Formula  Space group  Case  observed  Method  Remark  EA [eV]
N2S3Cl2  -  As substituting for S (site 3 of 3) in a sheet, 1 in 15  -  r²SCAN  doubtful  4.83
Bi3AsTe3  P21/m  (010) face, 8.6 Å thick  -  r²SCAN  -  4.60
FeBi2HfO6  P21/c  (010) face, 12.0 Å thick  -  TM  -  3.64
In2PBi  I-42d  (110) face, 4.5 Å thick  -  r2SCAN+SOC  -  3.60
Rb2NiBr4Cl2  I4/mmm  (101) face, 11.6 Å thick  -  r²SCAN  -  5.82
BaCuPS4  I-4  (100) face, 13.5 Å thick  -  AM05  -  2.39
HgZnS2  Pmn21  (110) face, 10.6 Å thick  -  MS1  -  4.80
YAgS2  C2/m  (100) face, 13.0 Å thick  -  TASK  -  1.72
NaYTl2Cl6  R-3  (11-20) face, 7.5 Å thick  -  PBEsol  -  2.75
CaCl2  -  (101)-oriented film, approx. thickness 14 Å, F instead of the outermost Cl  -  HSE06  -  0.86
InAl3PAs3  P3m1  (11-20) surface, 6.1 Å film  -  r2SCAN+D3(BJ)  -  4.36
RbTiSe2  -  (001)-oriented film, around 8 Å in thickness, indices relative to the ordered structure's axes  -  BLYP  -  3.45
SrTe  P63/mmc  (10-10) face, 8.0 Å thick  SrTe (Fm-3m): electron affinity 2.4 eV (temperature dependence of conductivity and thermionic emission)  r²SCAN  -  2.89
BaHOBr  Pnma  (010) surface, 4.3 Å film  -  LDA  -  2.53
BeCu2Br4  I-42m  (100) face, 5.6 Å thick  -  HSE06  -  2.70
CsAuF6  R-3m  (11-20) surface, 16.1 Å film  -  r2SCAN+rVV10  -  6.35
BaMoO4  P21/m  (100) face, 13.8 Å thick  -  BLYP  -  1.36
hexagonal CdSe  -  (10-10) face, 3.7 Å thick  CdSe (P63mc): electron affinity 4.87 eV (photoemission ionisation energy minus band gap)  vdW-DF2  -  4.03
Ga4NP2As  P3m1  (11-20) face, 3.7 Å thick  -  HSE06  -  3.03
La2NBi  P4/nmm  (100) face, 11.9 Å thick  -  r²SCAN  -  2.77
BaAl2S4  -  (100)-oriented film, ca. 8 Å thick, in the ordered crystal's own setting, outermost S sites occupied by O  -  r²SCAN  -  2.11
Ca2ZnO3  Immm  (100) face, 9.7 Å thick  -  vdW-DF3-opt2  -  2.71
BeHg3Te4  I-42m  (100) surface, 15.7 Å film  -  PBEsol  doubtful: the cells may differ in a second way, such as a distortion that only some of them made, so their differences needn't come from the stated change  4.31
MgCd2Zn3S6  P31m  (10-10) surface, 17.6 Å film  -  LAK  -  3.59